With r²SCAN+rVV10, we obtain for C9H15N9OZn (Cc) a calculated min. direct gap of 4.77 eV.
Calculations on HoAlF₆ (Fm3̄m) with HSE06 (remark: 4f levels left out) yield a calculated min. direct gap of 9.54 eV.
With HSE06, we obtain for Rb₂LiGdCl₆ (Fm3̄m) a calculated min. direct gap of 6.15 eV.
With HSE06, we obtain for Ca₃CrTa₃N₈ (R3̄m) a calculated min. direct gap of 1.17 eV.
With HSE06, we obtain for BaBiSe₂F (P4/nmm) a calculated min. direct gap of 1.05 eV, a calculated energy gap including spin-orbit interaction of 0.53 eV and a calculated minimum direct band gap with spin-orbit coupling of 0.53 eV.
With r2SCAN, we obtain for TlZr₂TaO₈ (Cmmm) a calculated min. direct gap of 2.19 eV and a calculated energy gap including spin-orbit interaction of 2.21 eV.
With HSE06, we obtain for PbHg₂ZnF₈ (P2/m) a calculated min. direct gap of 4.37 eV, a calculated energy gap including spin-orbit interaction of 3.59 eV and a calculated minimum direct band gap with spin-orbit coupling of 4.32 eV.
Calculations on LaInTe₂ (Amm2) with HSE06 yield a calculated min. direct gap of 0.66 eV, a calculated energy gap including spin-orbit interaction of 0.44 eV and a calculated minimum direct band gap with spin-orbit coupling of 0.63 eV.
Calculations on Rb₃DyHo₂S₆ (C2/m) with HSE06 (remark: 4f levels left out) yield a calculated min. direct gap of 3.63 eV.
Calculations on LiInSnF6 (P-31c) with HSE06 yield a calculated min. direct gap of 4.75 eV, a calculated energy gap including spin-orbit interaction of 4.40 eV and a calculated minimum direct band gap with spin-orbit coupling of 4.73 eV.
With r2SCAN, we obtain for Sr2TeF2 (I4/mmm) a calculated min. direct gap of 3.06 eV and a calculated energy gap including spin-orbit interaction of 2.79 eV.
Calculations on BiSnTaO₆ (P3̄1c) with r2SCAN yield a calculated min. direct gap of 2.51 eV and a calculated energy gap including spin-orbit interaction of 2.32 eV.
Calculations on RbCuCdS2 (Cmme) with HSE06 yield a calculated min. direct gap of 3.39 eV and a calculated energy gap including spin-orbit interaction of 3.07 eV.
Calculations on RbTlMnSe₂ (C2/m) with HSE06 yield a calculated min. direct gap of 2.51 eV and a calculated energy gap including spin-orbit interaction of 2.15 eV.
With HSE06, we obtain for lead germanate (P6̄) a calculated min. direct gap of 3.46 eV, a calculated energy gap including spin-orbit interaction of 3.24 eV and a calculated minimum direct band gap with spin-orbit coupling of 3.29 eV. In the lab, Pb5Ge3O11 (P3) shows a band gap of 3.2 eV (single crystal, approximate).
With HSE06, we obtain for Cs₂Y₂PuS₆ (C2/m) a calculated min. direct gap of 2.24 eV.
With HSE06, we obtain for BaBe₂(BO₃)F₃ (P6₃) a calculated min. direct gap of 8.23 eV and a calculated energy gap including spin-orbit interaction of 8.22 eV.
With r2SCAN, we obtain for LiGd₄CuO₈ (Cmmm) a calculated min. direct gap of 1.03 eV.
With HSE06, we obtain for Pb2(SeO4)F2 (C2/c) a calculated min. direct gap of 4.86 eV, a calculated energy gap including spin-orbit interaction of 4.41 eV and a calculated minimum direct band gap with spin-orbit coupling of 4.57 eV.
Calculations on CuPuSnS₃ (P2₁/m) with HSE06 yield a calculated min. direct gap of 1.72 eV.
Calculations on Cs₃TbTm₂Se₆ (C2/m) with HSE06 (remark: 4f levels left out) yield a calculated min. direct gap of 3.06 eV.
Calculations on Pb2V5O12 (P2/c) with HSE06 yield a calculated min. direct gap of 3.35 eV and a calculated energy gap including spin-orbit interaction of 3.31 eV.
With r²SCAN+rVV10, we obtain for WMo3Te4Se4 (P3m1) a calculated min. direct gap of 0.40 eV and a calculated energy gap including spin-orbit interaction of 0.18 eV.
With GW (G0W0 from r²SCAN), we obtain for La₃PdGa₅O₁₄ (P321) a calculated min. direct gap of 4.12 eV, a quasiparticle renormalization factor Z at the VBM of 0.75, a quasiparticle renormalization factor Z at the CBM of 0.77, a calculated energy gap including spin-orbit interaction of 3.99 eV and a calculated minimum direct band gap with spin-orbit coupling of 4.10 eV.
Calculations on Cs₃Yb(SO₄)₃ (Cc) with HSE06 yield a calculated min. direct gap of 4.40 eV.
Calculations on Cs2Rb4Be2O5 (C2/m) with r2SCAN yield a calculated min. direct gap of 2.97 eV.
Calculations on NaNpO4 (Cmmm) with HSE06 yield a calculated min. direct gap of 2.79 eV, a calculated energy gap including spin-orbit interaction of 2.46 eV and a calculated minimum direct band gap with spin-orbit coupling of 2.53 eV.
With HSE06, we obtain for C₇H₄EuO₅P (Pna2₁) a calculated min. direct gap of 2.10 eV.
With HSE06, we obtain for LiCmMo₂O₈ (I4̄) a calculated min. direct gap of 4.55 eV and a calculated energy gap including spin-orbit interaction of 4.04 eV.
With r2SCAN, we obtain for BiScV₂O₈ (P3̄m1) a calculated min. direct gap of 3.30 eV and a calculated energy gap including spin-orbit interaction of 2.53 eV.
With HSE06, we obtain for K₂CeSe₃ (C2/m) a calculated min. direct gap of 2.08 eV and a calculated energy gap including spin-orbit interaction of 1.96 eV.
With GW (G0W0 from r²SCAN), we obtain for Sr2ZnGe2OS6 (P-421m) a calculated min. direct gap of 4.37 eV, a quasiparticle renormalization factor Z at the VBM of 0.78, a quasiparticle renormalization factor Z at the CBM of 0.81, a calculated energy gap including spin-orbit interaction of 4.33 eV and a calculated minimum direct band gap with spin-orbit coupling of 4.35 eV. When it is measured, the band gap is 3.73 eV (optical) and the band gap is 3.0 eV (tetragonal).